Computed values

Crystal  Symmetry  Case  Theory  Result  lab value
L12 Pt3Ga  -  (110)-oriented surface  DFT-r2SCAN  surface formation energy 1.84 J/m^2  -
Al1 Hf1 Zn1  Imma  (112)-oriented surface  DFT-r2SCAN  work function Φ 4.26 eV  -
Al1 Fe2 Ge1  Fm-3m  -  DFT-r2SCAN  shear modulus 110 GPa; Young's modulus 253 GPa  -
Th5AsSe4  Immm  (010) surface  DFT-r2SCAN  work function Φ 2.70 eV  -
Ga6 La1  P4/nbm  (100)-oriented surface  DFT-r2SCAN  work function Φ 3.87 eV  -
Al1 B1 S4 Zn1  I-4  -  DFT-r2SCAN  electron Fröhlich coupling constant α 0.82; large electron polaron binding energy 38.3 meV; phonon-renormalised electron mass (Fröhlich polaron) 0.588 m0; Fröhlich coupling constant for holes 1.33; large-polaron binding energy E_p (holes) 62.3 meV; hole large-polaron effective mass 1.637 m0  -
Ge1 In1 Se3  P-31m  elements: metals  DFT-r2SCAN  formation energy of the most stable exchange antisite pair 1.89 eV  -
Mn9Ga7  P4mm  -  DFT-r2SCAN  D_calc 7.22 g/cm3; signed distance to the hull of all other phases (positive above) 16 meV/atom; E_coh 3.26 eV per atom; DOS at E_F 0.42 per eV per atom  -
Ge3 La1 Sc1  P63/mmc  -  DFT-r2SCAN  magnetic moment 0.07 Bohr magnetons per atom  -
monoclinic HfO2  P21/c  interstitial As  the study of a defect (r2SCAN, against HSE06's band edges)  defect formation energy (DFE) with E_F at the center of the band gap, under defect-favoring growth conditions 5.17 eV; ΔE_f of the interstitial (E_F at mid-gap, μ of the pure element) 5.17 eV  -
Bi5 S8  F-43m  (100)-oriented surface  r2SCAN+rVV10  work function Φ 5.44 eV  -
Zn2GeO4  P4122  -  DFT-HSE06  theoretical electronic band gap 3.74 eV  Zn2GeO4 (willemite, R-3): band gap 4.6 eV
Au2 Hg1 Sm2  P4/mbm  -  r2SCAN+rVV10  D_calc 12.49 g/cm3; signed distance to the hull of all other phases (positive above) 1 meV/atom; DOS at E_F 0.75 per eV per atom  -
O4 S1 Te1  Cc  O-site N  the study of a defect (r2SCAN, along one configuration coordinate)  Huang-Rhys factor of the defect 16.7; width of the acceptor-related luminescence band at room temperature 0.784 eV  -
Bi3 S6 Sc1  R-3  -  HSE06 with spin-orbit coupling  theoretical electronic band gap 1.77 eV  -
As1 In1 Te1  Pnma  -  vdW-DF3-opt2  heat of formation -0.14 eV per atom  -
Ba5 O1 S4  I4  -  DFT-HSE06  theoretical electronic band gap 3.23 eV  -
La2 Pd12 Si7  P-3  -  DFT-r2SCAN  average volume per atom 16.2 Å3/atom  -
silicon disulfide  P21/c  vacancy on the S sublattice  the study of a defect in DD-RSH-CAM (with r2SCAN+rVV10's lattice and size correction)  acceptor charge transition level (CTL) of the defect above E_V in DD-RSH-CAM 4.31 eV; deepest defect level from the nearest band edge (DD-RSH-CAM) 1.34 eV; DD-RSH-CAM depth of the anion-vacancy donor level below the CBM 3.66 eV  -
As2Te2S  C2/m  -  r2SCAN+rVV10  D_calc 5.37 g/cm3; signed distance to the hull of all other phases (positive above) 33 meV/atom; E_coh 2.88 eV per atom  -
As1 Nb1 O4  Pnna  -  DFT-HSE06  theoretical direct gap E_g^dir 4.10 eV; theoretical energy gap including spin-orbit interaction 3.71 eV; D_calc 4.78 g/cm3; signed distance to the hull of all other phases (positive above) 67 meV/atom  -
Bi1 Hf1  P4/nmm  (001)-oriented surface  r2SCAN+D4  surface formation energy 0.18 J/m^2  -
lithium tellurate  P4122  -  the study of doping limits (r2SCAN, against HSE06's band edges)  E_F − E_V at the p-type doping limit 2.04 eV  -
Zr3SiN2  P63/mmc  (10-10) surface  DFT-r2SCAN  work function Φ 2.97 eV  -
CaAs2O6  P-31m  -  DFT-r2SCAN  theoretical direct gap E_g^dir 4.72 eV  -
chalcopyrite cadmium germanium arsenide  -  -  DFT-r2SCAN  shear modulus 31 GPa; Young's modulus 80 GPa  shear modulus 29.5 GPa, Young's modulus 74 GPa
θ-Al2O3  C2/m  -  DFT-r2SCAN  D_calc 3.62 g/cm3; signed distance to the hull of all other phases (positive above) 21 meV/atom; E_coh 6.43 eV per atom  density 3600 kg/m³ (θ, approximate value); Al2O3 (phase not stated): cohesive energy 6.389 eV per atom (atomization enthalpy at 298 K, thermochemical cycle)
K1 S4 Ta2  Imm2  no spin  r2SCAN+rVV10  heat of formation -1.40 eV per atom  -
Sc5Ni4Si6  Immm  interstitial O  DFT-r2SCAN  O binding energy (one added atom) 3.34 eV; effective volume of one added oxygen atom 7.3 Å^3; change in total magnetization of the cell upon insertion of one O atom 0.00 μB  -
Ba2V2O7  P-1  -  DFT-HSE06  theoretical direct gap E_g^dir 5.28 eV; D_calc 4.42 g/cm3; signed distance to the hull of all other phases (positive above) -21 meV/atom  band gap 3.09 eV (powder, UV-visible absorption edge)
wurtzite MgSe  P63mc  (10-10) surface  DFT-r2SCAN  surface formation energy 0.50 J/m^2  -
B1 Ta4 Zn1  P4/mcc  -  DFT-r2SCAN  bulk modulus K 215 GPa  -